First-principles data

When triclinic GdGe39S7SbSe32 (P1, #1) is calculated with r2SCAN meta-GGA, the calculated density is 4.85 g/cc, the formation energy ΔE_cp relative to the most competing phases is 97 meV atom⁻¹ and the cohesive energy is 3.45 eV/atom. When cubic Ga6HfInNi8 (Pm-3m, #221) is calculated with r2SCAN+rVV10, the K_0 is 171 GPa. We ran r2SCAN+rVV10 on CsTbTeCl2 (P4/mbm) and found that its cell volume per atom is 34.0 Å³/atom. We ran HSE06 hybrid DFT on cubic HgRh2Se4 (Fd-3m, #227) and found that its computed smallest direct gap is 1.17 eV and its computed band gap with SOC is 0.81 eV. We ran r2SCAN meta-GGA on cubic GaIn3Pd4Sb4 (P-43m, #215) and found that its rigidity modulus is 23 GPa and its modulus of elasticity is 64 GPa. We ran DFT (PBEsol) on the (10-10) facet of hexagonal ErRh2Si3 (P6/mmm, #191) and found that its surface energy per unit area is 1.41 J/m². We ran r2SCAN+rVV10 on SnS (I-4) and found that its magnetic moment is 0.00 μB per atom. When the (100) facet of tetragonal N3Ta2 (P-4m2, #115) is calculated with r2SCAN meta-GGA, the vacuum work function is 3.51 eV. When monoclinic S2SnSr (P2_1/m, #11) is calculated with HSE06+D3, the cell volume per atom is 25.3 Å³/atom. We ran r2SCAN meta-GGA on orthorhombic La3O7V (Pnma, #62) and found that its cell volume per atom is 14.5 Å³/atom. When the (011) facet of orthorhombic BMoRe2 (Cmcm, #63) is calculated with r2SCAN meta-GGA, the vacuum work function is 4.94 eV. We ran r2SCAN+rVV10 on Ge2SiO6 (C2/m) and found that its calculated density is 5.45 g/cc, its formation energy ΔE_cp relative to the most competing phases is 103 meV atom⁻¹ and its cohesive energy is 5.49 eV/atom. When monoclinic AgIrTe4 (P2/m, #10) is calculated with r2SCAN+rVV10, the ΔE_f is -0.18 eV/atom. When Tl(IO3)(SeO4) (P-1) is calculated with r2SCAN+rVV10, the rigidity modulus is 15 GPa and the modulus of elasticity is 38 GPa. We ran DD-r2SCANH with spin-orbit coupling on B-tantala and found that its computed energy band gap is 5.29 eV. Experiment gives Ta2O5 (phase not stated) a band gap of 4.0 eV. When hexagonal CeIr3Sn2 (P6mm, #183) is calculated with r2SCAN meta-GGA, the calculated density is 13.01 g/cc, the formation energy ΔE_cp relative to the most competing phases is 71 meV atom⁻¹, the cohesive energy is 5.81 eV/atom and the electronic density of states at the Fermi level N(E_F) is 0.64 per eV per atom. We ran r2SCAN+U on the (011) surface of WO2 (Pna21) (remark: may be polar) and found that its surface energy per unit area is 1.70 J/m². We ran r2SCAN meta-GGA on tetragonal titania (I4/m, #87) and found that its cell volume per atom is 11.5 Å³/atom. Experiment gives TiO2 (P42/mnm) a volume of 10.39 Å³/atom (300 K, diffraction). When the (110) facet of tetragonal AlBaO6PrTi (P4mm, #99) is calculated with r2SCAN meta-GGA (remark: 4f levels left out), the valence band maximum below the vacuum level is 5.88 eV. When orthorhombic AlPS (Pnma, #62) is calculated with r2SCAN meta-GGA, the ΔE_f is -0.74 eV/atom. We ran r2SCAN meta-GGA on the (0001) surface of Hf7B10N2 (P-6m2) and found that its surface energy per unit area is 2.93 J/m². When orthorhombic InO10Tl3Zr2 (Pmn2_1, #31) is calculated with r2SCAN meta-GGA, the ΔE_f is -1.98 eV/atom. When Sn3O4F4 (Pbcn) is calculated with r2SCAN+rVV10, the ΔE_f is -2.25 eV/atom. When orthorhombic Bi2O5Te (Aem2, #39) is calculated with HSE06 hybrid DFT, the computed energy band gap is 3.14 eV. When Bi2O5Te (Aem2) is measured, the band gap is 3.21 eV. When the (010) facet of monoclinic Li2S4SiZn (Pc, #7) is calculated with r2SCAN meta-GGA, the valence band maximum below the vacuum level is 6.37 eV. When trigonal BiO6Ru2 (P-31m, #162) is calculated with r2SCAN meta-GGA, the K_0 is 145 GPa. When tetragonal lead monoxide (P4/nmm, #129) is calculated with G0W0 from r2SCAN (with r2SCAN's spin-orbit coupling added), the computed smallest direct gap from G0W0 with spin-orbit coupling is 3.20 eV and the computed E_g,dir − E_g (G0W0+SOC) is 0.65 eV. We ran r2SCAN with the RPA's correction on a neutral vacancy on the O sublattice (V_O) in tetragonal zirconium germanate (I4_1/a, #88) and found that its RPA-corrected oxygen vacancy formation energy is 4.52 eV. When a neutral vacancy on the Na sublattice (V_Na) in trigonal Ag2NaTe2 (P-3m1, #164) is calculated with r2SCAN meta-GGA, the M_tot(with vacancy) − M_tot(pristine) is 0.00 Bohr magnetons. When half-Heusler NiSbSc (F-43m, #216) is calculated with r2SCAN+rVV10, the ΔE_f is -0.99 eV/atom. When the (130) facet of tetragonal N5Ta4 (I4/m, #87) is calculated with r2SCAN meta-GGA, the vacuum work function is 3.14 eV. When the (110) surface of CdZn2Sn3N6 (Pc) is calculated with r2SCAN+rVV10, the surface energy per unit area is 1.77 J/m².